Calculated properties

Al4PAs3 [P-4m2] was studied in GFN1-xTB (tight binding), where its K0 equals 69 GPa. When MgO (Fm-3m) is measured, the bulk modulus is 159.9 GPa (isothermal, acoustic). B3 magnesia was studied in rigid-ion Morse (force field), where its K0 equals 121 GPa. Within SevenNet-l3i5 (machine-learned potential), tetragonal TaNb2WRu2 [#99] is found to have a K0 of 200 GPa. rhombohedral ZnSiCl6 [#148] was studied in MACE-MPA-0 (machine-learned potential), where its K0 equals 24 GPa. Within PBEsol+D3, rhombohedral perovskite cesium germanium trichloride (at the lattice parameters of CsGeBr3) is found to have a K0 of 9 GPa. In the lab, CdSnO3 (phase not stated) shows a bulk modulus of 185 GPa. Within LDA, CdSnO3 [R32] is found to have a K0 of 169 GPa. Within PBEsol, In2GaAlS6 [R3] is found to have a K0 of 89 GPa. Measurements on BP (F-43m) find a bulk modulus of 172 GPa. zinc-blende boron phosphide was studied in PBEsol+D3, where its K0 equals 163 GPa. rhombohedral Ge4S7Se [#160] was studied in PET-MAD-S 1.6 (machine-learned potential), where its K0 equals 58 GPa. When unstrained SnTe (rock-salt, Fm-3m) is measured, the bulk modulus is 42 GPa. Within PET-MAD-S 1.6 (machine-learned potential), cubic tin(II) telluride (SnTe) [#225] (at the lattice parameters of GeTe) is found to have a K0 of 103 GPa. Within SevenNet-l3i5 (machine-learned potential), trigonal Rb3As5O9 [#157] is found to have a K0 of 14 GPa. Within PBE+D3(BJ), GeSiS4 [P-4m2] is found to have a K0 of 33 GPa. Experiment gives unstrained LaTe (Fm-3m) a bulk modulus of 60.6 GPa. Within PBE, LaTe [Fm-3m] (on the lattice of YTe) is found to have a K0 of 103 GPa. Within SevenNet-0 (machine-learned potential), ScInO3 [R32] is found to have a K0 of 159 GPa. tetragonal Zn2HgTe3 [#119] was studied in PET-OMat-S (machine-learned potential), where its K0 equals 39 GPa. Within PET-MAD-S 1.6 (machine-learned potential), MgZnF4 [Cmmm] is found to have a K0 of 106 GPa. Within PBE, rhombohedral Pb2TeS [#166] is found to have a K0 of 45 GPa. rhombohedral Ta5C2N3 [#166] was studied in PET-OMat-S (machine-learned potential), where its K0 equals 308 GPa. Rb4CuPBr3 [P-6m2] was studied in PET-OMat-S (machine-learned potential), where its K0 equals 14 GPa. Measurements on Al (fcc, Fm-3m) find a bulk modulus of 77 GPa. dhcp aluminum was studied in r2SCAN, where its K0 equals 92 GPa. In experiments on Bi2Se3 (R-3m), the bulk modulus is 32.9 GPa (powder, equation-of-state fit). Within PBE+D3(BJ), rhombohedral bismuth(III) selenide [#166] is found to have a K0 of 39 GPa. Within MACE-MPA-0 (machine-learned potential), tetragonal CaIn2Se4 [#121] is found to have a K0 of 24 GPa. Within EAM (force field), cubic TiPt4Al [#216] is found to have a K0 of 166 GPa. trigonal GaAlCO [#156] was studied in MACE-MPA-0 (machine-learned potential) (remark: doubtful: it relaxed to a cell whose proportions differ from the given one's by over 8%), where its K0 equals 112 GPa. Within PET-OMat-S (machine-learned potential), orthorhombic ScInN2 [#59] is found to have a K0 of 177 GPa. Within SevenNet-0 (machine-learned potential), cubic Pb2HfTiO6 [#225] is found to have a K0 of 169 GPa. orthorhombic In3PAs2 [#44] was studied in PBEsol, where its K0 equals 59 GPa. When TaSi2 (P6222) is measured, the bulk modulus is 192.5 GPa (295 K, resonant ultrasound spectroscopy). Within PBEsol, C40 TaSi2 [P6222] is found to have a K0 of 197 GPa. cubic CsMnH3 [#221] was studied in SevenNet-0 (machine-learned potential), where its K0 equals 42 GPa. Within PBE, tetragonal TlIn2P3 [#119] is found to have a K0 of 54 GPa. Within PBE, hexagonal PdCd [#187] is found to have a K0 of 102 GPa. Within PET-OMat-S (machine-learned potential), GaYN2 [P-4m2] is found to have a K0 of 120 GPa.